tetragonal AlGa3As4 (P-4m2, #115), Ge substituting for Ga (Ge(Ga)) (site 1 of 2), under +1% of biaxial strain in the (001) plane, 1 in 12 / PBEsol (remark: doubtful) / lattice constant c 11.19 Å
trigonal Zr2HfS5Se (P3m1, #156), As substituting for Se (As(Se)), 1 in 4 / PBE+D3(BJ) (remark: doubtful) / lattice constant c 17.35 Å
Mn3Au3Sn2 (Amm2) / PBE (remark: doubtful) / lattice constant c 9.739 Å
BaZn2 (Imma), La substituting for Ba, 1 in 8 / PBE (remark: doubtful) / lattice constant c 7.736 Å
AlPS4 (P-42c), Sn substituting for Al, 1 in 4 / PBE+D3(BJ) / lattice constant c 8.312 Å / average distance from the dopant site to its 4 nearest neighbors 2.595 Å / relative change in mean atomic volume 2.167 %
trigonal S (P3221, #154), Sb at a substitutional site (Sb(S)), 1 in 27 / PBE / lattice constant c 4.432 Å / average distance from the dopant site to its 2 nearest neighbors 2.461 Å
tetragonal HfO2 (P42/nmc, #137), F substituting for O (F(O)), 12.5% F / PBE / lattice constant c 5.200 Å / average distance from the dopant site to its 2 nearest neighbors 2.214 Å / relative change in mean atomic volume 0.869 %
rhombohedral CSi3 (R3m, #160), P substituting for Si (P(Si)) (next to 3 C), 1 in 21 / PBE / lattice constant c 17.50 Å / average distance from the dopant site to its 3 nearest neighbors 2.070 Å / relative change in mean atomic volume 2.372 %
rhombohedral Li5NCl2 (R-3m, #166), O substituting for N (O(N)), 1 in 4 / r2SCAN (remark: doubtful) / lattice constant c 28.65 Å / average distance from the dopant site to its 8 nearest neighbors 2.103 Å / relative change in mean atomic volume 0.103 %
trigonal PtPdCs4C4 (P-3m1, #164), Ba substituting for Cs (Ba(Cs)) (15-fold site), 25% Ba / PBE (remark: doubtful) / lattice constant c 10.58 Å
hexagonal MoWTe4 (P-6m2, #187), Bi substituting for Te (Bi(Te)) (next to 3 W), 1 in 16 / rev-vdW-DF2 (remark: doubtful) / lattice constant c 14.16 Å
hexagonal CdTe, under +1.6% of biaxial strain in the (0001) plane / PBEsol (remark: doubtful) / lattice constant c 7.458 Å [experiment: unstrained CdTe (P63mc): a = 4.57, c = 7.47 Å]
cinnabar (HgS) / r²SCAN+D3(BJ) / lattice constant c 9.556 Å [experiment: a = 4.16, c = 9.52 Å (cinnabar type (B9))]
tetragonal BiOI, Sn substituting for Bi (Sn(Bi)), 1 in 8 / PBE+D3(BJ) (remark: doubtful) / lattice constant c 9.132 Å / average distance from the dopant site to its 4 nearest neighbors 2.254 Å
ferroelectric LiNbO3 (R3c) / PBEsol (remark: doubtful) / lattice constant c 13.82 Å [experiment: a = 5.148, c = 13.867 Å (stoichiometric composition)]
monoclinic Al2ScYN4 (C2, #5), Zr substituting for Sc (Zr(Sc)) (site 1 of 2), 1 in 4 / PBEsol / lattice constant c 5.370 Å / average distance from the dopant site to its 6 nearest neighbors 2.203 Å